Computed values

Within hybrid DFT (HSE06), YErNi6Si4 in P6/mmm (remark: not the ground state; doubtful: the run may have ended in a false, metastable or unconverged electronic or spin state) is found to have a spin polarization P close to the Fermi level of -26.61 % and a max. atomic spin moment ms of 2.536 μ_B. Within DFT (r2SCAN), Se on the S site (site 3 of 3) in AgHg2BS4 in Pmn21 (substituted fraction x = 1/16) is found to have a substitution energy of 0.19 eV. A sheet of SiAsS in P-1 (2 layers) was studied in revTPSS, where its ionization potential (IP) equals 5.44 eV. LaRu2Sb2 in I4/mmm was studied in DFT-PBEsol (remark: without LO-TO splitting), where its highest optical phonon frequency at Γ equals 253 cm^-1. Zr on the W site (site 5 of 6) in Ta3W12Mo in C2/m (substituted fraction x = 1/36) was studied in MACE-MPA-0 (machine-learned potential), where its substitution energy equals 0.60 eV. Within r²SCAN+rVV10, the (100) surface of BaIrNiAs2 in I-4m2 (film thickness 10.0 Å) is found to have a workfunction of 3.56 eV. The (010) surface of Pb3CdSeTe3 in Amm2 (film thickness 22.0 Å) was studied in hybrid DFT (HSE06) (remark: doubtful: the cell's symmetry or starting geometry may have kept it from a lower structure), where its computed min. direct gap equals 1.059 eV. Measurements on LiInW2O8 (C2/c) find a = 9.581, b = 11.591, c = 4.957 Å (293 K, powder X-ray diffraction, on the paper's own axes). Within hybrid DFT (HSE06), LiInW2O8 in C2/c is found to have an a-axis length of 9.620 Å, a lattice parameter b of 11.73 Å and a length of lattice vector c of 4.937 Å. Ge on the Al site (site 2 of 3) in MoAl5 in P6322 (substituted fraction x = 1/30) was studied in HISS, where its D(E) averaged from about 0.4 eV below to about 0.4 eV above EF equals 0.156 states/eV per atom. A (001) slab of TiNiCu2 (t_film ≈ 10 Å, surface ∥ parent {001}_tet, Al replacing the outermost Cu) was studied in SOGGA, where its D(E) averaged from about 0.2 eV below to about 0.2 eV above EF equals 0.471 states/eV per atom. In experiments on undoped In2Ge2O7 (C2/m), the band gap is 4.43 eV. Na on the Ge site in pyrochlore In2Ge2O7 (substituted fraction x = 1/8) was studied in HSE12s, where its computed maximum gap around the Fermi energy equals 1.524 eV, its computed ε(lowest unoccupied) − ε(highest occupied) equals 0.325 eV, its total spin moment ms of the cell equals 3 μ_B and its max. atomic spin moment ms equals 0.479 μ_B. CaMgPt2Al2 in P-3m1 was studied in MS2 (remark: doubtful), where its D(E) averaged from about 0.4 eV below to about 0.4 eV above EF equals 0.375 states/eV per atom. Within B1WC, PtCuPS2 in Cmc21 (remark: doubtful) is found to have a computed maximum gap around the Fermi energy of 0.843 eV and a computed ε(lowest unoccupied) − ε(highest occupied) of 0.843 eV. Within DFT (r2SCAN), As substituting for O (5-fold site) in BaAl2O4 in P6322 (12.5% As) is found to have a total spin moment ms of the cell of 1 μ_B and a max. atomic spin moment ms of 0.456 μ_B. The (010) surface of CuSnBiTe3 in P21/m (film thickness 4.2 Å) was studied in hybrid DFT (HSE06) (remark: doubtful: this k-mesh is coarse for a metal), where its ionization potential (IP) equals 5.13 eV. A neutral Zr-on-Ta antisite in Zr2TaRh in P4/mmm (32-atom cell) was studied in hybrid DFT (HSE06), where its D(E) averaged from about 0.4 eV below to about 0.4 eV above EF equals 0.684 states/eV per atom.